DFT-r2SCAN predicts that Sr2HfSnO6 (space group P21/m) has an electronic dielectric permittivity ε_el (r2SCAN meta-GGA) of 3.97. r²SCAN+rVV10 gives TlInSiF6 (space group P3m1) a cell volume per atom of 15 Å³ per atom. DFT-HSE06 predicts that potassium tetrahydroborate (space group F-43m, No. 216) has a theoretical lowest direct bandgap of 7.57 eV. DFT-HSE06 predicts that lithium gallium sulfide (space group I-42d, No. 122) has a theoretical lowest direct bandgap of 4.22 eV. Experimentally, LiGaS2 (Pna21) has a band gap of 4.15 eV. DFT-r2SCAN gives BeCoIrSi (space group F-43m, No. 216) a net spin moment of 0.0 μB/atom. DFT-r2SCAN gives alpha-calcium silicon nitride a cell volume per atom of 12 Å³ per atom. Experiment gives it a volume of 12.11 Å³/atom (150 K, diffraction). DFT-r2SCAN predicts that O19Sr7W4 (space group C2/m, No. 12) has a net spin moment of 0.0 μB/atom. DFT-r2SCAN predicts that Nd3Sb5Zr (space group P63/mcm, No. 193) has a ΔE_f of -1.1 eV atom⁻¹. DFT-r2SCAN gives barium metaniobate (space group Pbam, No. 55) a ρ_calc of 5.56 g cm⁻³ and a decomposition energy (negative if stable) of -51 meV/atom. Experimentally, BaNb2O6 (phase not stated) has a density of 5.44 g/cm³. r²SCAN+U gives CaF6U (space group Amm2, No. 38) (remark: the magnetic order is undecided) a net spin moment of 0.2 μB/atom. DFT-r2SCAN predicts that LiS2Y (space group P3m1, No. 156) has an electron band mass of 0.89 m0. DFT-r2SCAN gives AcH3Li (space group Pm-3m, No. 221) a ΔE_f of -0.5 eV atom⁻¹.